| crystal | symmetry | case | method | remark | result | expt. |
|---|---|---|---|---|---|---|
| BaScGa<sub>8</sub> | No. 12 | (0 1 0) facet, film thickness 6.9 Å | MACE-MPA-0 (machine-learned potential) | - | surface formation energy 0.57 J m-2 | - |
| TiTa<sub>2</sub> | No. 164 | (0001) facet, film thickness 11.3 Å | GGA-PBEsol | - | electronic DOS in a window of about ±0.2 eV centered on the Fermi energy 1.555 states/eV per atom | - |
| GeSb<sub>2</sub>Se<sub>4</sub> | No. 160 | isolated sheet, 1-layer | WC | doubtful | conduction band minimum below the vacuum level 4.84 eV | - |
| Si<sub>2</sub>GeN<sub>4</sub> | No. 11 | (0 1 0) facet, film thickness 5.9 Å | LDA | - | average nearest-neighbor distance ⟨d<sub>NN</sub>⟩ 1.679 Å; film thickness (nucleus to nucleus) 4.911 Å; min. internuclear distance 1.602 Å | - |
| HgGeSb<sub>2</sub> | No. 160 | substitutional silicon on the antimony site (Si<sub>Sb</sub>) (next to 3 Ge and 1 Hg), 25% Si-doped | LDA | - | electronic DOS in a window of about ±0.4 eV centered on the Fermi energy 0.316 states/eV per atom | - |
| rock-salt NbC | Fm-3m | (110) surface, 7.9 Å film | GGA-PBEsol | - | workfunction 3.87 eV | NbC (Fm-3m): work function 4.1 eV |
| Cu3Au-type TiZn<sub>3</sub> | - | (1 1 1) facet, film thickness 8.9 Å | GGA-PBE | - | electronic DOS in a window of about ±0.2 eV centered on the Fermi energy 0.843 states/eV per atom | - |
| Ni | - | (111) film, about 10 Å thick, with Co for the outermost Ni | GGA-PBE | - | magnetic moment 1.07 μ_B/atom | - |
| In<sub>6</sub>TeSe<sub>3</sub>S<sub>2</sub> | - | isolated sheet | SevenNet-0 (machine-learned potential) | - | in-plane ⟨Y<sub>2D</sub>⟩ 35.04 N/m | - |
| ordered Hf<sub>0.6</sub>Zr<sub>0.4</sub>N | No. 166 | neutral vacant hafnium site (Va<sub>Hf</sub>) (site 1 of 2), simulation box of 30 atoms | GGA-PBE | - | electronic DOS in a window of about ±0.4 eV centered on the Fermi energy 0.257 states/eV per atom | - |
| L12 Au<sub>3</sub>Ni | - | (1 1 1) facet, film thickness 4.6 Å | PET-OMAD-S (machine-learned potential) | - | surface formation energy 1.15 J m-2 | - |
| Sb<sub>2</sub>S<sub>3</sub> | No. 166 | - | PBE+D3 | doubtful: the gap is so narrow that the bands may be inverted | reciprocal of the direction-averaged inverse hole effective mass 0.257 m_e | - |
| TaMoS<sub>2</sub>Se<sub>2</sub> | No. 156 | substitutional niobium on the molybdenum site (Nb<sub>Mo</sub>), substitution level 1/4 | PBE+D3(BJ) | - | electronic DOS in a window of about ±0.4 eV centered on the Fermi energy 0.475 states/eV per atom | - |
| Sc<sub>6</sub>In<sub>2</sub>CN | No. 225 | - | LDA | - | ΔE<sub>f</sub> -1.10 eV per atom | - |
| ordered MgCl<sub>1.5</sub>Br<sub>0.5</sub> | No. 156 | - | HSE06@PBE | - | calculated widest DOS gap near the Fermi level E<sub>F</sub> 5.801 eV; calculated electronic gap between occupied and empty levels 5.801 eV | - |
| SiO<sub>2</sub> | No. 9 | (0 1 0) facet, film thickness 4.3 Å | Vashishta (force field) | - | surface formation energy 0.31 J m-2 | SiO2 (amorphous): mean surface energy 0.27 J/m² (surface enthalpy) |
| ordered GaSe<sub>0.875</sub>S<sub>0.125</sub> | - | neutral vacant selenium site (Va<sub>Se</sub>) (site 1 of 3) in a sheet, simulation box of 32 atoms | PBE+D3 | - | conduction band minimum below the vacuum level 4.41 eV | - |
| PtNiGe<sub>2</sub> | No. 31 | (1 0 0) facet, film thickness 3.6 Å | r²SCAN | - | workfunction 5.07 eV | - |
| Ca<sub>3</sub>LaSi<sub>8</sub> | No. 115 | - | GGA-PBE | - | electronic DOS in a window of about ±0.4 eV centered on the Fermi energy 0.295 states/eV per atom | - |
| CrFeB8 | P2/m | - | r²SCAN | doubtful: it includes the strain energy of another functional's geometry | ΔE<sub>f</sub> -0.17 eV per atom | - |
| Hf<sub>2</sub>Ta<sub>3</sub>CN<sub>4</sub> | No. 8 | - | GGA-PBEsol | - | crystallographic density D<sub>x</sub> 14.67 g/cc; average nearest-neighbor distance ⟨d<sub>NN</sub>⟩ 2.183 Å; lattice parameter a 10.45 Å; length of lattice vector b 3.141 Å; c-axis lattice parameter 7.651 Å; conventional unit-cell parameter β 119.2 degrees | - |
| Mg<sub>2</sub>Zn<sub>5</sub>O<sub>7</sub> | No. 160 | neutral vacant oxygen site (Va<sub>O</sub>) (site 3 of 7), 42-atom host supercell, chemical potentials taken from the elemental phases | GGA-PBEsol | - | defect formation enthalpy ΔH<sub>f</sub> 3.79 eV | - |
| Cu2Sb-type MnAlGe | No. 129 | (1 0 0) facet, film thickness 3.8 Å | LDA | doubtful: it includes the strain energy of another functional's geometry | surface formation energy 1.74 J m-2 | - |
| Sr2HfTiO6 | I4/m | N substituting for O (6-fold site), 1 in 18 | GGA-PBE | - | substitution energy 5.37 eV | - |
| NiAs-type SnCu | P63/mmc | neutral Sn vacancy, 32-atom cell, Cu-rich | LDA | - | defect formation enthalpy ΔH<sub>f</sub> 1.80 eV | - |
| ordered Sc<sub>0.8</sub>Al<sub>0.2</sub>N | No. 139 | (1 1 0) facet, film thickness 4.4 Å | r²SCAN | - | conduction band minimum below the vacuum level 2.36 eV | - |
| GaAlO<sub>3</sub> | - | substitutional tin on the gallium site (Sn<sub>Ga</sub>) in a sheet, substitution level 1/7 | AM05 | doubtful: it includes the strain energy of another functional's geometry | substitution energy 3.22 eV | - |
| In4TeSe2S | P3m1 | Zn substituting for In (site 1 of 4), 1 in 16 | LDA | doubtful: it includes the strain energy of another functional's geometry | substitution energy 0.53 eV | - |
| HfPtGe<sub>2</sub> | No. 31 | - | GGA-PBEsol | - | electronic DOS in a window of about ±0.2 eV centered on the Fermi energy 0.386 states/eV per atom | - |
| ordered WS<sub>1.5</sub>Se<sub>0.5</sub> | No. 12 | isolated sheet, 1-layer | optB88-vdW | doubtful | ionization energy 5.72 eV | - |
| NaAgLi2Se2 | P-4m2 | - | AM05 | - | cell volume per atom 20.9 Å3/atom | - |
| chalcopyrite LiGaTe2 | I-42d | (110) surface, 9.1 Å film | GGA-PBE | - | ionization energy 5.61 eV | - |